Calculated properties

Formula & Space group & System & Method & Result & measured \\
\hline
Cr2CN & P-6m2 & -4.5% [0001] uniaxial strain, lateral dimensions fixed & PBE & density of states within about 0.2 eV of the Fermi level 0.459 states/eV per atom; energy relative to the unstrained cell 47.51 meV/atom; uniaxial stress, positive in tension -42.57 GPa & - \\
Rb2NiTe2 & Immm & -2% uniaxial deformation along [010] & r2SCAN+rVV10 & calculated band gap 0.7 eV & - \\
Zn2PI & R3m & at 1 GPa & PBEsol & change in volume -3.141 % & - \\
Ni2Ga & P6_3/mmc & - & PBE & density 8.684 g/cm³; mean distance to the nearest neighbour 2.398 Å; lattice constant a 4.051 Å; lattice constant c 5.035 Å; mean distance from the Ni site to its first shell of neighbours 2.596 Å & a = 3.99, c = 4.97 Å (B8) \\
tantalum arsenide & I4_1md & +1.5% (110) biaxial strain & r2SCAN & energy relative to the unstrained cell 9.897 meV/atom; mean in-plane stress, positive in tension 5.857 GPa & - \\
SiO2 & C2/c & -1.5% uniaxial strain along [010] & PBEsol & calculated smallest direct gap 5.671 eV & unstrained SiO2 (P42/mnm): optical gap = 8.75 eV (single crystal, 290 K, optical absorption threshold) \\
Re2S3Se & - & two-dimensional structure & PET-OMat-S (machine-learned potential) & formation energy -0.3 eV/atom & - \\
AlSb2PTe5 & P3m1 & - & rev-vdW-DF2 & formation energy 0.0 eV/atom & - \\